Simulation summary

Crystal, Symmetry, Case, Theory, V/N [Å³ per atom], experiment
Hg2HfSe4, I-4, -, PET-OMAD-S (machine-learned potential), 28.0, -
PbSi4Ge5, R3m, -, GGA-PBE, 23.9, -
Zn5S4Se, Imm2, -, SevenNet-0+D3(BJ) (machine-learned potential), 20.1, -
PbAl2HfO6, P-3m1, -, SevenNet-l3i5 (machine-learned potential), 12.5, -
NbMoSe2Te2, P2/m, -, SevenNet-l3i5 (machine-learned potential), 26.5, -
BaCd2S3, Cmmm, -, GGA-PBEsol, 27.0, -
Nd3Tl, Pm-3m, -, SevenNet-l3i5 (machine-learned potential), 31.3, volume 30.03 Å³/atom (diffraction)
Pt2GeSi, Pmn21, +0.75% biaxial strain in the (010) plane, PET-MAD-S 1.6 (machine-learned potential), 15.9, -
ordered GeS0.25Se0.25Te0.5, Pm, -, rev-vdW-DF2, 25.4, -
Sc2GaN3, Immm, -, GGA-PBEsol, 10.7, -
KBiHf2O6, Pmm2, -, GGA-PBEsol, 13.9, -
BiTeCl, P63mc, -, PBEsol+D3(BJ), 30.1, -
TiSi5C6, P3m1, -, r2SCAN+rVV10, 10.7, -
NiSi, Pmmn, -, optB88-vdW, 12.0, NiSi (Pnma): volume 12.10 Å³/atom (diffraction)
ordered Hf0.5Ti0.5O2, I-4m2, +2% [001] uniaxial strain, PET-OMAD-S (machine-learned potential), 12.7, -
Nb2CAs MAX phase, -, -, r²SCAN, 14.4, -
Ga3AlP4, Amm2, at 1.5 GPa, PET-MAD-S 1.6+D3(BJ) (machine-learned potential), 19.7, -
Au2PCl, R3m, -, GGA-PBE, 23.1, -
antifluorite Mg2Ge, -, -, GGA-PBE, 22.1, -
Cr3Co2ZnO8, R-3m, -, PBE+U, 10.8, -
GeScSbSe4, I-4m2, -, PET-OMat-S (machine-learned potential), 25.5, -
GaAlSe3, R3c, -, MACE-MPA-0 (machine-learned potential), 21.6, -
PbSnCl6, Pmma, -, LDA, 26.0, -
As4SeO, Pc, -, rev-vdW-DF2, 20.4, -